| crystal | space group | system | method | remark | result | experiment |
|---|---|---|---|---|---|---|
| Al3CuPt4 | P4/mmm, tetragonal | - | TM | - | calculated Eg 0.00 eV | - |
| O3Te | R-3c, rhombohedral | +2.4% equibiaxial strain in (0001) | LDA | - | atomic volume 11.5 Å³ per atom | unstrained O3Te (R-3c): volume = 11.27 Å³/atom (diffraction) |
| ILuMoO4 | C2/m, monoclinic | - | r2SCAN | - | conduction-band effective mass 1.30 mₑ | - |
| AgCo2Ru | P3m1, trigonal | - | LAK | - | electronic density of states near the Fermi level (within about 0.2 eV) 0.760 states/eV per atom; ⟨vF⟩ 3.583 10⁵ m/s; spin polarization P close to the Fermi level -50.14 %; maximum spin magnetic moment on a single atom 2.042 μB | - |
| Au3Cu2Zr3 | P-62m, hexagonal | - | r2SCAN | - | electronic density of states near the Fermi level (within about 0.2 eV) 0.934 states/eV per atom; shear modulus (VRH average) 47.46 GPa; isotropic Young's modulus in the Voigt–Reuss–Hill (VRH) scheme 128.1 GPa; elastic constant C11 213.1 GPa; elastic constant C12 93.50 GPa; elastic constant C13 125.0 GPa | - |
| SiTe2 | Ibam, orthorhombic | -1.5% equibiaxial strain in (001) | vdW-DF3-opt1 | - | atomic volume 31.9 Å³ per atom | - |
| c-Zr3N4 | I-43d | +1% biaxial strain in the (110) plane | GAM | without LO-TO splitting | highest phonon wavenumber at q = 0 (without LO–TO splitting) 646 cm-1 | - |
| Cd5SSe2Te2 | I4mm, tetragonal | - | HSE06 | - | electronic density of states near the Fermi level (within about 0.2 eV) 0.089 states/eV per atom | - |
| chalcopyrite AuInTe2 | - | - | PET-OMat-S (machine-learned potential) | - | lowest ω_opt(Γ) (< 0 if imaginary) 11.99 cm-1 | - |
| Cu3Mg2S4Te | R3m, rhombohedral | - | HLE17 | - | calculated Eg 0.00 eV | - |
| AgAuIn2Se4 | I-4 | - | HSE06 | - | atomic volume 27.9 Å³ per atom | - |
| AsF5K2 | I4mm, tetragonal | - | LDA | - | calculated Eg 5.09 eV | - |
| Zn3HgS4 | Amm2 | - | vdW-DF3-opt2 | - | ΔH_mix relative to ZnS (P42/mnm) and HgS (P42/mnm) 22.47 meV/atom | - |
| N6Nb3Ta2V | P-6m2, hexagonal | - | LAK | - | atomic volume 10.8 Å³ per atom | - |
| Mo2Si8WZr | P4/mmm, tetragonal | - | HISS | without LO-TO splitting | highest phonon wavenumber at q = 0 (without LO–TO splitting) 463 cm-1 | - |
| CsLiTe2Zn | I-4m2, tetragonal | - | HSE06 | - | calculated Eg 2.40 eV | - |